hexagonal CaHfPt2As2 (P6_3/mmc, #194) by HSE06 => calculated Eg^SOC 0.00 eV
rhombohedral KZrTe2 (R3m, #160) by r²SCAN+rVV10 => calculated Eg^SOC 0.00 eV
monoclinic Y4Te5Se (C2/m, #12) by r²SCAN+rVV10 => calculated Eg^SOC 0.00 eV
orthorhombic SrPdPt (Imma, #74) by r²SCAN => calculated Eg^SOC 0.00 eV
tetragonal Mg6ZnSn (P4/mmm, #123) by r²SCAN => calculated Eg^SOC 0.00 eV
SnBi2Te (P4/nmm) by HSE06 => calculated Eg^SOC 0.00 eV
YScPdAu (F-43m) by r²SCAN => calculated Eg^SOC 0.00 eV
tetragonal Sc2MgIr (P4/mmm, #123) by r²SCAN => calculated Eg^SOC 0.00 eV
Cs8H3Br4Cl (R-3m) by HSE06 => calculated Eg^SOC 4.21 eV
Cm5Nb2O12 (C2/m) by r²SCAN => calculated Eg^SOC 0.76 eV
Ti3Pt (Pm-3n) by r²SCAN => calculated Eg^SOC 0.00 eV; vs measured: band gap = 0 eV (A15, a metal, no gap)
orthorhombic Sb2Se (Cmm2, #35) by HSE06 => calculated Eg^SOC 0.00 eV
CaGe5Br12 (C2/m) by HSE06 => calculated Eg^SOC 3.00 eV
tetragonal IrPdAs (P4/nmm, #129) by HSE06 => calculated Eg^SOC 0.00 eV
Sc6Au5In (Immm) by r²SCAN => calculated Eg^SOC 0.00 eV
W5NiIr4 (P4/mmm) by r²SCAN => calculated Eg^SOC 0.00 eV
Rb2HgU3S8 (Cm) by r²SCAN+rVV10 => calculated Eg^SOC 0.00 eV
rhombohedral Ga3Sn2 (R-3m, #166) by r²SCAN => calculated Eg^SOC 0.00 eV
CuAu-type LiBi by r²SCAN => calculated Eg^SOC 0.00 eV; vs measured: band gap = 0 eV (a metal, no gap)
PdSn4As2 (C2/m) by HSE06 => calculated Eg^SOC 0.00 eV
monoclinic Bi2Cu3O8 (P2_1/c, #14) by HSE06 => calculated Eg^SOC 0.00 eV
rhombohedral YSc2HfRh4 (R-3m, #166) by r²SCAN => calculated Eg^SOC 0.00 eV
monoclinic BaAu2BiP (P2_1/m, #11) by HSE06 => calculated Eg^SOC 0.00 eV
trigonal AgRhIO6 (P-31c, #163) by r²SCAN => calculated Eg^SOC 0.00 eV
hexagonal Zr4SnSiC2 (P-6m2, #187) by r²SCAN => calculated Eg^SOC 0.00 eV
monoclinic La8CoAu2 (C2/m, #12) by r²SCAN => calculated Eg^SOC 0.00 eV
tetragonal LaTa2Fe3 (P4/mmm, #123) by r²SCAN => calculated Eg^SOC 0.00 eV
monoclinic Sn6Te5Se (C2/m, #12) by HSE06 => calculated Eg^SOC 0.00 eV
orthorhombic ScPtGa (Pnma, #62) by r²SCAN => calculated Eg^SOC 0.00 eV
monoclinic Y4SbAs2P (P2/m, #10) by r²SCAN+rVV10 => calculated Eg^SOC 0.00 eV
rhombohedral Pt2AuZn (R-3m, #166) by r²SCAN => calculated Eg^SOC 0.00 eV
orthorhombic Pd2SnGe (Pmc2_1, #26) by r²SCAN => calculated Eg^SOC 0.00 eV